In the lab, Cu2GeS3 (Cc) shows a band gap of 1.59 eV (exciton photoluminescence). In the lab, Cu2GeS3 (low-temperature) shows a density of 4.46 g/cm³. With HSE06, we obtain for Cu2GeS3 (space group Cmc21) a calculated least direct gap of 1.66 eV, a density of 4.38 g/cm³ and an energy above competing phases of -22 meV/atom.
With PBEsol, we obtain for monoclinic NaN3 (space group No. 12) a calculated least direct gap of 4.36 eV.
With HSE06, we obtain for Rb2CrO4 (space group Pnma) a calculated least direct gap of 4.60 eV.
With HSE06, we obtain for monoclinic LaBr3(ClO2)2 (space group No. 10) a calculated least direct gap of 1.57 eV.
Calculations on hexagonal RbLiBeF4 (space group No. 173) with HSE06 yield a calculated least direct gap of 9.34 eV.
With HSE06, we obtain for ilmenite-type ZnGeO3 (space group R-3) a calculated least direct gap of 4.61 eV.
Calculations on tetragonal LaOCl (space group No. 129) with HSE06 yield a calculated least direct gap of 5.70 eV.
Calculations on RbNaTa2O6 (space group Amm2) with HSE06 yield a calculated least direct gap of 3.99 eV.
With HSE06, we obtain for MgAgAs (space group F-43m) a calculated least direct gap of 0.20 eV.
Calculations on tetragonal Ba2PoO4 (space group No. 139) with HSE06 yield a calculated least direct gap of 0.89 eV, a density of 6.97 g/cm³ and an energy above competing phases of 8 meV/atom.
With HSE06, we obtain for monoclinic Ba(BF4)2 (space group No. 12) a calculated least direct gap of 10.77 eV.
Calculations on rhombohedral TlF3 (space group No. 167) with r2SCAN yield a calculated least direct gap of 2.32 eV.
Calculations on orthorhombic Rb3InAs2 (space group No. 72) with r2SCAN+rVV10 yield a calculated least direct gap of 0.70 eV.
With r2SCAN, we obtain for triclinic Pb6B10O21 (space group No. 2) a calculated least direct gap of 4.09 eV.
Experimentally, CuGaSe2 (I-42d) has a band gap of 1.68 eV (bulk) and a density of 5.56 g/cm³ (chalcopyrite). Calculations on chalcopyrite CuGaSe2 (space group I-42d) with HSE06 yield a calculated least direct gap of 1.36 eV, a density of 5.46 g/cm³ and an energy above competing phases of -92 meV/atom.
With HSE06, we obtain for rhombohedral Tl3InCl4 (space group No. 166) a calculated least direct gap of 2.32 eV.
Calculations on cubic MgS (space group No. 216) with HSE06 yield a calculated least direct gap of 4.53 eV.
Calculations on scheelite-type HfGeO4 with HSE06 yield a calculated least direct gap of 6.40 eV.
With HSE06, we obtain for rhombohedral CaSnO3 (space group No. 161) a calculated least direct gap of 4.16 eV.
When GaAsO4 (hexagonal, P3121) is measured, the density is 4.2 g/cm³. Calculations on tetragonal GaAsO4 (space group No. 82) with HSE06 yield a calculated least direct gap of 5.99 eV, a density of 3.43 g/cm³ and an energy above competing phases of -88 meV/atom.
With HSE06, we obtain for KCdSb (space group P4/nmm) a calculated least direct gap of 0.34 eV.
With r2SCAN+rVV10, we obtain for NaAlSe2 (space group I4/mcm) a calculated least direct gap of 3.32 eV.
Calculations on tetragonal SmBi(AsO4)2 (space group No. 82) with HSE06 (remark: 4f levels left out) yield a calculated least direct gap of 5.44 eV.
With PBEsol, we obtain for GaGeTe (space group R-3m) a calculated least direct gap of 0.10 eV.